Simulation summary

zirconium silicon selenide (space group P4/nmm) by PBEsol (remark: doubtful) -> lattice constant c 8.312 Å [measured: a = 3.63, c = 8.36 Å (PbFCl type, X-ray diffraction)]
GaAl3N4 (space group Cm), Cm order with 42% unlike pairs by LDA -> theoretical band gap 3.5 eV [measured: Al0.75Ga0.25N (alloy, wurtzite, P63mc): band gap 5.25 eV (film, 300 K, deep-UV photoluminescence)]
Ge2Si (space group I-4m2), (110) plane strained biaxially by +2% by PET-MAD-S 1.6 (machine-learned potential) -> volume 22 Å³ per atom
Pt2CoNi (space group P2/m) by SevenNet-l3i5 (machine-learned potential) -> energy of formation 0.0 eV per atom
Sr2GaSbO6 (space group P4/mmm) by MACE-MPA-0 (machine-learned potential) (remark: without LO-TO splitting) -> top optical phonon 728 cm⁻¹
ordered Sn0.5Si0.5O2 (space group C2/m), (100) plane strained biaxially by +2% by PBEsol (remark: doubtful) -> hole mass (harmonic mean over directions) 3.185 m_e
Pb2SnTiO6 (space group P4/mmm) by revPBE -> theoretical smallest direct gap 1.730 eV
indium(III) fluoride (space group Pm-3m), (110) plane strained biaxially by -2% by MACE-MPA-0+D3(BJ) (machine-learned potential) -> volume 18 Å³ per atom [measured: unstrained InF3 (R-3c): volume 15.19 Å³/atom (diffraction)]
SrAl2TiO6 (space group I-42m) by LDA -> energy of formation -3.2 eV per atom
Sn2GeSi (space group Cm) by PBE -> energy of formation 0.1 eV per atom
Ca2SnZrO6 (space group Fm-3m) by PBEsol -> lattice constant a 8.114 Å, density 4.800 g/cm³, mean distance to the nearest neighbour 2.190 Å, shortest distance from Zr to its first shell of neighbours 2.040 Å, longest distance from Zr to its first shell of neighbours 2.040 Å
AlBP2 (space group P3m1), +2% equibiaxial strain in (0001), other strain components zero by PET-OMat-S (machine-learned potential) -> energy relative to the unstrained cell 8.916 meV/atom, mean in-plane stress, positive in tension 4.269 GPa
rhombohedral antimony by PBEsol (remark: doubtful: the k-mesh, or the interpolation on it, may be too coarse) -> density of states within about 0.2 eV of the Fermi level 0.089 states/eV per atom
Nb3Mo3PtAl (space group Pmm2), -1% uniaxial strain along [100] by PBEsol -> volume 16 Å³ per atom
CsCl-type cobalt monosilicide (space group Pm-3m) by PBEsol -> net moment 0.2 μB per atom
ScAlGa2N4 (space group R3m), +1.6% equibiaxial strain in (0001), other strain components zero by vdW-DF -> theoretical smallest direct gap 1.888 eV
B1 cadmium selenide by PET-OMAD-S (machine-learned potential) -> longitudinal speed of sound in a polycrystal 3.868 km/s, transverse speed of sound in a polycrystal 2.064 km/s, elastic Debye temperature 243.8 K [measured: CdSe (P63mc): longitudinal speed of sound 3.57 km/s (single crystal, low temperature, resonant Brillouin scattering), transverse speed of sound 1.54 km/s (single crystal, 300 K, piezoelectrically active shear mode), Debye temperature 181 K]
InGaAlP3 (space group Imm2), (001) plane strained biaxially by -2% by PBE -> volume 22 Å³ per atom
YCI, two-dimensional (2D) nanosheet, in-plane ε_xx = ε_yy = +2.4% by LDA -> work function 4.7 eV
GeSi3O8 (space group C2), -1.6% uniaxial strain along [100] by HSE06@PBE -> theoretical smallest direct gap 6.563 eV
Na2HCl (space group R-3m), -2.4% equibiaxial strain in (0001), other strain components zero by PBEsol -> theoretical band gap 4.0 eV
ScInAl2O6 (space group P-3m1) by LAK -> theoretical smallest direct gap 4.082 eV
Hf3ZrS5Se3 (space group Pm), uniaxial [100] strain of +1.5% by PBE+D3(BJ) -> longest distance from Zr to its first shell of neighbours 2.699 Å, mean transverse strain -0.265 %
spinel V3O4, (001) plane strained biaxially by -2.4% by PBEsol -> density 4.969 g/cm³, mean distance to the nearest neighbour 1.948 Å, longest distance from V to its first shell of neighbours 2.053 Å, strain normal to the (001) plane 6.363 %
nickel disilicide (space group Fm-3m), +3% equibiaxial strain in (111), other strain components zero by PBE -> density of states at the Fermi level 0.325 states/eV per atom, mean Fermi velocity 6.862 10⁵ m/s, energy relative to the unstrained cell 22.76 meV/atom, mean in-plane stress, positive in tension 8.487 GPa
InGaSSe (space group Pm), uniaxial [100] strain of +1.5% by PBE+D3(BJ) -> mean electron mass 0.11 electron masses
β-zirconium molybdate by PBE -> shortest distance from Zr to its first shell of neighbours 2.135 Å, longest distance from Zr to its first shell of neighbours 2.352 Å
Y2OTe2 (space group P-6m2), +2% uniaxial strain along [0001] by SevenNet-0+D3(BJ) (machine-learned potential) -> volume 27 Å³ per atom
W3MoO12 (space group Cmmm) by PET-OMat-S (machine-learned potential) -> volume 14 Å³ per atom
BeSc2P2S (space group P-6m2) by PBEsol -> volume 21 Å³ per atom
Cd2ZnTe3 (space group Imm2), (010) plane strained biaxially by -2% by PET-MAD-S 1.6 (machine-learned potential) -> energy relative to the unstrained cell 5.866 meV/atom, mean in-plane stress, positive in tension -1.426 GPa
Ge2Sb2Se2Te3 (space group Cm), +1.2% biaxial strain in the (001) plane by MACE-MPA-0 (machine-learned potential) -> energy relative to the unstrained cell 1.651 meV/atom, mean in-plane stress, positive in tension 0.696 GPa